First-principles data

| crystal | space group | case | functional | remark | result | expt. |
|---|---|---|---|---|---|---|
| V2SSe2 | P-3m1 | at 3 GPa | rSCAN | - | electronic density of states near the Fermi level (within about 0.2 eV) 0.570 states/eV per atom; spin polarization around the Fermi energy -31.86 %; largest on-site spin moment 1.694 μB | - |
| B2 AlNi | - | - | DFT-PBEsol | - | electronic density of states near the Fermi level (within about 0.2 eV) 0.413 states/eV per atom; Fermi-surface average of v$_{F}$ 7.027 10⁵ m/s; G$_{VRH}$ 78.16 GPa; aggregate Young's modulus Y (VRH) 203.9 GPa; C11 222.8 GPa; C12 149.5 GPa | shear modulus 71.5 GPa (B2, 298 K), Young's modulus 188 GPa (B2, polycrystal, 298 K, stoichiometric), C11 211.5 GPa (single crystal), C12 135.4 GPa (single crystal) |
| hexagonal MoAsBr | P$\bar{6}$m2 | on the lattice of MoPBr | rVV10 | - | electronic density of states near the Fermi level (within about 0.2 eV) 0.959 states/eV per atom | - |
| Ti4AlGeC2 | P-6m2 | -1.2% biaxial strain in the (0001) plane | DFT-PBE | - | electronic density of states near the Fermi level (within about 0.2 eV) 0.407 states/eV per atom; strain energy E$_{s}$ 4.360 meV per atom; avg. in-plane stress (+ = tension) -4.133 GPa | - |
| MoHfS4 | Cmmm | - | DFT-r2SCAN | - | electronic density of states near the Fermi level (within about 0.2 eV) 0.775 states/eV per atom | - |
| monoclinic NbTa$_{2}$Se$_{2}$Te$_{4}$ | Cm | +0.75% uniaxial strain along [001] | optB88-vdW | - | electronic density of states near the Fermi level (within about 0.2 eV) 0.428 states/eV per atom; strain energy E$_{s}$ 0.140 meV per atom; applied uniaxial stress (σ > 0 for tension) 0.242 GPa | - |
| NiAs-type SnCu | P63/mmc | - | DFT-PBE | - | electronic density of states near the Fermi level (within about 0.2 eV) 0.333 states/eV per atom; Fermi-surface average of v$_{F}$ 11.07 10⁵ m/s | - |
| AgAs2 | Pnnm | - | DFT-r2SCAN | - | electronic density of states near the Fermi level (within about 0.2 eV) 0.245 states/eV per atom | - |
| Li2AgNbO4 | P-6m2 | at 4 GPa | DFT-PBEsol | - | electronic density of states near the Fermi level (within about 0.2 eV) 0.183 states/eV per atom | - |
| Hf2CN | P4/mmm | at 8 GPa | DFT-PBE | - | electronic density of states near the Fermi level (within about 0.2 eV) 0.215 states/eV per atom; Fermi-surface average of v$_{F}$ 9.136 10⁵ m/s | - |
| rhombohedral Cu$_{4}$ZrLu$_{2}$Ca | R$\bar{3}$m | -0.75% uniaxial strain along [0001] | DFT-PBE | - | electronic density of states near the Fermi level (within about 0.2 eV) 0.772 states/eV per atom; strain energy E$_{s}$ 0.371 meV per atom; applied uniaxial stress (σ > 0 for tension) -0.583 GPa | - |
| hexagonal ReSTe | P$\bar{6}$m2 | - | DFT (LDA) | - | electronic density of states near the Fermi level (within about 0.2 eV) 0.885 states/eV per atom; largest on-site spin moment 0.000 μB | - |
| CuIn2 | Amm2 | at 1.5 GPa | DFT (LDA) | - | electronic density of states near the Fermi level (within about 0.2 eV) 0.379 states/eV per atom | - |
| WP2 | Cmc21 | - | DFT-PBE | - | electronic density of states near the Fermi level (within about 0.2 eV) 0.187 states/eV per atom | - |
| Ru2Co2CuAl3 | P2/m | - | DFT-r2SCAN | - | electronic density of states near the Fermi level (within about 0.2 eV) 0.820 states/eV per atom | - |
| TaVS5 | Pmm2 | - | DFT (LDA) | - | electronic density of states near the Fermi level (within about 0.2 eV) 0.309 states/eV per atom | - |
| Sn6PAs3 | R-3m | - | LDA (VWN) | doubtful | electronic density of states near the Fermi level (within about 0.2 eV) 0.266 states/eV per atom | - |
| hexagonal WN | P6$_{3}$mc | - | WC | - | electronic density of states near the Fermi level (within about 0.2 eV) 0.700 states/eV per atom; Fermi-surface average of v$_{F}$ 3.868 10⁵ m/s | - |
| trigonal ReWSSe$_{3}$ | P3m1 | - | DFT (LDA) | - | electronic density of states near the Fermi level (within about 0.2 eV) 0.565 states/eV per atom; largest on-site spin moment 0.000 μB | - |
| Ni6As2P | P-6 | - | DFT-PBEsol | - | electronic density of states near the Fermi level (within about 0.2 eV) 0.651 states/eV per atom | - |
| hexagonal WP | P$\bar{6}$m2 | - | revPBE | - | electronic density of states near the Fermi level (within about 0.2 eV) 0.397 states/eV per atom; Fermi-surface average of v$_{F}$ 6.603 10⁵ m/s | - |
| hexagonal YLa | P$\bar{6}$m2 | +3.6% biaxial strain in the (0001) plane, other dimensions held | DFT (LDA) | - | electronic density of states near the Fermi level (within about 0.2 eV) 1.892 states/eV per atom; Fermi-surface average of v$_{F}$ 2.714 10⁵ m/s; avg. in-plane stress (+ = tension) 2.676 GPa | - |
| rhombohedral Bi$_{2}$TiCd | R$\bar{3}$m | - | DFT-PBE | - | electronic density of states near the Fermi level (within about 0.2 eV) 0.732 states/eV per atom; Fermi-surface average of v$_{F}$ 5.390 10⁵ m/s | - |
| trigonal MoTaCN | P3m1 | +1.2% shear strain between [0001] and [1-100] | DFT-PBEsol | - | electronic density of states near the Fermi level (within about 0.2 eV) 0.261 states/eV per atom; Fermi-surface average of v$_{F}$ 3.688 10⁵ m/s; strain energy E$_{s}$ 1.284 meV per atom; σ$_{shear}$ 3.277 GPa | - |